Compound & Space group & Case & observed & Method & Least direct gap by G0W0 from r2SCAN [eV] & Excess of the least direct gap over the band gap by G0W0 from r2SCAN [eV] \\
\hline
Ga2S3 & R-3c & - & Ga2S3 (monoclinic, Cc): band gap 3.05 eV (single crystal, 300 K, thermoreflectance) & G0W0 from r2SCAN & 1.82 & 0.21 \\
CaSrSi & Pnma & start: r²SCAN & - & G0W0 from r2SCAN & 1.02 & 0.02 \\